Task: estimate the v2-sregTM result for MnGa2Se4 (I-4) (-3.6% biaxial strain in the (001) plane).
Answer: max. atomic spin moment ms 4.280 μ_B
When unstrained MnGa2Se4 (I-4) is measured, the ordered moment is 4.8 μB (for Mn, neutron powder diffraction at 4.2 and 3 K).

Q: What does PBEsol give for erbium oxide fluoride (P4/nmm, tetragonal)?
A: The max. atomic spin moment ms is 2.861 μ_B.

Q: What does LDA give for GdKTe₂ (R3̄m, rhombohedral) (+1.6% uniaxial strain parallel to [0001])?
A: The max. atomic spin moment ms is 6.902 μ_B.

Q: What does HSE12 give for CuMoO4-III (P-1) (-1.5% biaxial strain in the (010) plane) (remark: not the ground state)?
A: The max. atomic spin moment ms is 0.800 μ_B, the strain energy is 3.162 meV atom⁻¹ and the mean in-plane stress σ∥ (positive = tensile) is -3.009 GPa.

Task: estimate the r2SCAN result for barium hexafluoroiridate(IV) (R3̄m, rhombohedral) ((112̄0) biaxial strain, ε∥ = +1.5%, ε⊥ = 0) (remark: doubtful: the cells may be in different spin or electronic states, so their differences needn't come from the stated change).
Answer: max. atomic spin moment ms 0.597 μ_B, strain energy -12.84 meV atom⁻¹ and mean in-plane stress σ∥ (positive = tensile) 1.530 GPa

Task: estimate the r2SCAN+D3(BJ)-ATM result for Ca2VI6 (P-31m).
Answer: max. atomic spin moment ms 2.805 μ_B

Q: What does PBEsol give for PdNiF6 (R-3) (+2.25% shear strain between [0001] and [11-20])?
A: The max. atomic spin moment ms is 1.546 μ_B, the strain energy is 1.087 meV atom⁻¹ and the shear stress is 1.323 GPa.

Task: estimate the HSE12 result for Mn₄ZnS₂Te₃ (R3m, rhombohedral).
Answer: max. atomic spin moment ms 4.683 μ_B

Q: What does WC+U give for SnNiF₆ (R3̄, rhombohedral)?
A: The max. atomic spin moment ms is 1.829 μ_B.

Task: estimate the PBEsol result for GdBa₂SbO₆ double perovskite.
Answer: max. atomic spin moment ms 6.747 μ_B

Q: What does HISS give for Mn₂CaAs₂ (P3̄m1, trigonal) (remark: not the ground state)?
A: The max. atomic spin moment ms is 4.637 μ_B.

Task: estimate the r2SCAN result for Fe₂Pb₂OS₂F₂ (I4/mmm, tetragonal) (biaxially strained by -3% in the (001) plane).
Answer: max. atomic spin moment ms 3.358 μ_B, strain energy 17.59 meV atom⁻¹ and mean in-plane stress σ∥ (positive = tensile) -5.907 GPa